Simulation summary

ordered Al0.5Ga0.5N [P4/mmm, tetragonal], uniaxially strained by +1% along [110] | PET-OMat-S+D3(BJ) (machine-learned potential) | volume 8.9 Å³/atom
LaYAl2O6 [P4/mmm] | DFT (PBEsol) | volume 10.4 Å³/atom
anatase-type SnO2 | PET-OMat-S (machine-learned potential) | volume 14.2 Å³/atom; vs measured: SnO2 (P42/mnm): volume 11.92 Å³/atom (diffraction)
ordered W0.5Mo0.5Si2 [P2, monoclinic], +0.8% equibiaxial strain in (010) | SevenNet-0 (machine-learned potential) | volume 13.7 Å³/atom
HfW2ZrSi4 [Pmm2, orthorhombic], at a pressure of 4 GPa | DFT (r2SCAN) | volume 15.9 Å³/atom
orthorhombic InLiS2 | MACE-MPA-0 (machine-learned potential) | volume 23.6 Å³/atom; vs measured: volume 22.43 Å³/atom (diffraction)
Ti2WZrC4 [R-3m, rhombohedral], -3% equibiaxial strain in (0001) | DFT (PBEsol) | volume 10.2 Å³/atom
In3Ga [Cmmm], at 4 GPa | DFT (PBE) | volume 23.3 Å³/atom
ordered AlP0.75As0.25 [Amm2, orthorhombic] | DFT (LDA) | volume 20.6 Å³/atom
NiPtSi [F-43m, cubic] | DFT (PBEsol) | volume 14.2 Å³/atom
ordered Si0.75Ge0.25O2 [R-3, rhombohedral] | DFT (PBE) | volume 8.0 Å³/atom
TiIn2MgO6 [P4/mmm, tetragonal] | DFT (r2SCAN) | volume 11.4 Å³/atom
TaSiC2 [P3m1], at 6 GPa | PET-MAD-S 1.6 (machine-learned potential) | volume 11.9 Å³/atom
hcp Rh [P63/mmc], +0.5% uniaxial strain along [0001] | GFN1-xTB (tight binding) | volume 14.4 Å³/atom; vs measured: unstrained Rh (Fm-3m): volume 13.75 Å³/atom (diffraction)
MgBa2B6O12 [R-3, rhombohedral], at a pressure of 4.5 GPa | DFT (PBE) | volume 11.2 Å³/atom; vs measured: MgBa2B6O12 (R-3) at ambient pressure: volume 11.57 Å³/atom (293 K, diffraction)
Mg2Cd2S3Te [P3m1, trigonal] | PBE+D3(BJ) | volume 25.8 Å³/atom